Calculated properties

| Formula | Space group | Case | Theory | Remark | Volume per atom [Å3/atom] | lab value |
|---|---|---|---|---|---|---|
| HfO2 | P42/nmc | +0.5% biaxial strain in the (001) plane | DFT-PBEsol | - | 10.9 | unstrained HfO2 (P21/c): volume 11.53 Å³/atom (diffraction) |
| tiemannite (HgSe) | - | +2.4% (111) biaxial strain | DFT (r2SCAN) | - | 30.3 | unstrained HgSe (F-43m): volume 28.07 Å³/atom (diffraction) |
| I₄Sn | No. 13 | - | vdW-DF-cx | - | 37.3 | I4Sn (Pa-3): volume 46.07 Å³/atom (diffraction) |
| CaPbZr2O6 | Pmm2 | - | DFT-PBE | - | 14.7 | - |
| wurtzite SZn | - | -0.8% (0001) biaxial strain | Stillinger-Weber (force field) | - | 19.6 | unstrained SZn (P63mc): volume 19.81 Å³/atom (diffraction) |
| CuInO₂ | No. 99 | under an applied pressure of 8 GPa | PET-OMat-S (machine-learned potential) | - | 11.6 | CuInO2 (R-3m) at ambient pressure: volume 13.60 Å³/atom (diffraction) |
| tetragonal Ruddlesden-Popper Sr3Hf2O7 | I4/mmm | at 1.5 GPa | DFT (r2SCAN) | - | 14.5 | - |
| MoPtS4 | P-6m2 | - | GFN1-xTB (tight binding) | doubtful: it relaxed to a cell whose proportions differ from the given one's by over 8% | 17.1 | - |
| Nb2VN3 | C2/m | +3% biaxial strain in the (001) plane | DFT (r2SCAN) | - | 10.4 | - |
| NbO₄Zr | No. 123 | - | MACE-MPA-0 (machine-learned potential) | - | 11.0 | - |
| Ga₂STe | No. 69 | - | DFT (r2SCAN) | - | 25.5 | - |
| BiSbSe₂Te | No. 160 | -1.5% (0001) biaxial strain | PBE+D3(BJ) | - | 28.5 | - |
| B₂CGePb | No. 46 | under an applied pressure of 3 GPa | MACE-MPA-0 (machine-learned potential) | - | 15.0 | - |
| FeTe | No. 216 | - | DFT-PBEsol | not the ground state | 24.2 | FeTe (P63/mmc): volume 17.67 Å³/atom (diffraction) |
| NbSTe | P63mc | - | PBE+D3(BJ) | - | 22.2 | - |
| GeO₄Zr | No. 11 | - | DFT-PBE | - | 12.1 | GeO4Zr (I41/a): volume 10.41 Å³/atom (diffraction) |